We ran MACE-MPA-0 (machine-learned potential) on MgGdSc<sub>2</sub>Pt<sub>2</sub> in No. 12 and found that its maximum zone-centre phonon frequency ω<sub>max</sub> of the modelled cell is 269.6 cm⁻¹. When Al<sub>6</sub>P<sub>2</sub>As<sub>3</sub>Sb in No. 25 is calculated with GFN1-xTB (tight binding), the frequency of the lowest Γ-point optical mode (negative values denote imaginary frequencies) is -32.75 cm⁻¹. When V<sub>2</sub>MoTe<sub>6</sub> in No. 12 (under uniaxial strain of -1.5% in the [010] direction) is calculated with HSE06+D3(BJ) (remark: doubtful), the D(E) averaged from about 0.2 eV below to about 0.2 eV above E<sub>F</sub> is 0.245 states/eV per atom. We ran PBEsol on thallium(I) arsenate (Tl<sub>3</sub>AsO<sub>4</sub>) in No. 173 and found that its ⟨ε<sub>∞</sub>⟩ is 4.723, its mean long-wavelength refractive index is 2.173 and its birefringence n<sub>∥</sub> − n<sub>⊥</sub> relative to the optic axis is 0.052. When Sr5MgO6 in C2/m is calculated with PET-MAD-S 1.6 (machine-learned potential), the compression modulus is 96 GPa. We ran HSE12s on WTi<sub>5</sub> in No. 12 and found that its calculated band-gap energy is 0.0 eV. When CuAl<sub>7</sub> in No. 12 is calculated with AM05, the V/N is 15 Å3/atom. We ran WC on Ti<sub>2</sub>TaSn in No. 40 and found that its calculated band-gap energy is 0.0 eV. We ran HSE06 on Cu2ZnGeS2Se2 in #42 and found that its calculated direct gap E<sub>g</sub>,dir is 1.147 eV. Experimentally, Cu2ZnGeS2Se2 (alloy, I-4) has a band gap of 1.69 eV (film, external quantum efficiency edge). When RuCu in No. 141 is calculated with PBEsol, the D(E) averaged from about 0.2 eV below to about 0.2 eV above E<sub>F</sub> is 0.999 states/eV per atom, the mean Fermi velocity ⟨v<sub>F</sub>⟩ is 3.268 10⁵ m/s, the G<sub>Hill</sub> is 85.01 GPa, the Hill-averaged Young's modulus is 229.3 GPa, the elastic tensor component C<sub>11</sub> is 306.5 GPa and the elastic tensor component C<sub>12</sub> is 214.1 GPa. We ran DD-PBE0 on Mg<sub>2</sub>SSe in No. 115 (under uniaxial strain of -1.2% in the [001] direction) and found that its calculated direct gap E<sub>g</sub>,dir is 4.380 eV. When BaIrGa<sub>2</sub> in No. 166 is calculated with PET-OMat-S (machine-learned potential), the frequency of the lowest Γ-point optical mode (negative values denote imaginary frequencies) is 63.65 cm⁻¹. We ran PBEsol on gallium monoxide (GaO) in No. 71 ((001) in-plane biaxial strain of +4.5%) and found that its longest center-to-vertex distance in the O coordination polyhedron is 2.170 angstrom and its strain component in the direction normal to (001) is -2.507 %. We ran PET-MAD-S 1.6 (machine-learned potential) on Ag2HgSiSSe3 in Cm and found that its G<sub>Hill</sub> is 13.09 GPa, its Hill-averaged Young's modulus is 35.84 GPa, its polycrystalline Poisson's ratio ν (Hill average) is 0.369, its longitudinal sound velocity v<sub>l</sub> (polycrystalline) is 3.259 km/s, its isotropic aggregate V<sub>S</sub> is 1.484 km/s and its Θ<sub>D</sub> (elastic) is 170.5 K. When half-Heusler MgPtSb ((110) in-plane biaxial strain of -0.5%) is calculated with PET-OMat-S (machine-learned potential), the E<sub>strain</sub> is 0.336 meV/atom and the mean in-plane normal stress in the tension-positive convention is -0.531 GPa. When Mg<sub>2</sub>SeTe in No. 160 ((0001)-plane biaxial strain: -3.6%, cell clamped out of plane) is calculated with PET-OMat-S (machine-learned potential), the E<sub>strain</sub> is 23.30 meV/atom and the mean in-plane normal stress in the tension-positive convention is -3.635 GPa. When B<sub>3</sub>PAsSb in No. 156 (under 4 GPa) is calculated with PBEsol, the calculated band-gap energy is 0.3 eV. When Y2S3 in R-3 (on the lattice of Sc2S3) is calculated with HSE06, the calculated direct gap E<sub>g</sub>,dir is 3.223 eV. Measurements on unstrained Y2S3 (monoclinic, P21/m) find a band gap of 2.58 eV. We ran PBEsol on MgHgZn<sub>2</sub>S<sub>4</sub> in No. 160 (remark: doubtful) and found that its static relative permittivity is 11. We ran r2SCAN+D3(BJ) on Hf2Zr2S5Te3 in Pm and found that its lattice constant a is 6.487 angstrom, its b-axis length is 3.718 angstrom, its cell parameter along the c axis is 13.04 angstrom, its density is 5.732 g/cc, its nearest-neighbor distance averaged over all atoms is 2.629 angstrom and its lattice angle β of the conventional cell is 94.24 deg. When InGa<sub>5</sub>P<sub>4</sub>As<sub>2</sub> in No. 156 is calculated with r2SCAN, the frequency of the lowest Γ-point optical mode (negative values denote imaginary frequencies) is 38.60 cm⁻¹. We ran MACE-MPA-0+D3(BJ) (machine-learned potential) on YVO4 in I41/amd (+4.5% shear strain between [001] and [100]) (remark: without LO-TO splitting) and found that its ω<sub>max</sub>(Γ) is 884 cm⁻¹. In the lab, unstrained YVO4 (I41/amd) shows a highest zone-centre phonon of 891.1 cm⁻¹ (Raman). When Ca2LaTaO6 in R-3 (+1.6% biaxial strain in the (0001) plane) is calculated with optB88-vdW, the calculated direct gap E<sub>g</sub>,dir is 3.700 eV. We ran LDA on ScCu<sub>4</sub>Al in No. 216 and found that its D(E) averaged from about 0.2 eV below to about 0.2 eV above E<sub>F</sub> is 0.176 states/eV per atom.